When tetragonal Th₃Ge₂ in #127 is calculated with r²SCAN (remark: without LO-TO splitting), the highest-frequency Γ mode without LO–TO splitting is 171 cm-1. We ran GGA-PBE on normal spinel Zn₂SnO₄ and found that its a-axis length is 8.745 Å, its crystal density is 6.226 g/cc and its mean nearest-neighbour distance is 2.034 Å. In experiments on it, a = 8.665 Å (spinel) and the density is 6.393 g/cm³ (spinel, X-ray density). When HfSnS4 in P3m1 is calculated with PBE0, the calculated minimum direct energy gap is 3.370 eV. When MnFePdNi5 in Pmm2 is calculated with BLYP (remark: doubtful: it includes the strain energy of another functional's geometry), the enthalpy of formation is -0.04 eV per atom. We ran GGA-PBEsol on hexagonal FeSe in #194 (under uniaxial strain of +1.5% in the [1-100] direction) and found that its volume per atom is 14.8 A^3/atom. In experiments on unstrained FeSe (P63/mmc), the volume is 17.06 Å³/atom (diffraction). When monoclinic IrCoNi₂Si₄ in #6 ((001) plane strained biaxially by -2.4%) is calculated with PET-MAD-S 1.6 (machine-learned potential), the strain energy Es is 14.70 meV per atom and the ⟨σ∥⟩ (tension positive) is -8.089 GPa. When tetragonal HfZrO₄ in #115 (under 12 GPa pressure) is calculated with GGA-PBEsol, the lowest Γ-point phonon frequency excluding acoustic modes (imaginary reported as negative) is 135.1 cm-1. We ran r2SCAN+D4 on Al4Te2SeS in P3m1 (at 8 GPa) and found that its lowest Γ-point phonon frequency excluding acoustic modes (imaginary reported as negative) is 43.10 cm-1.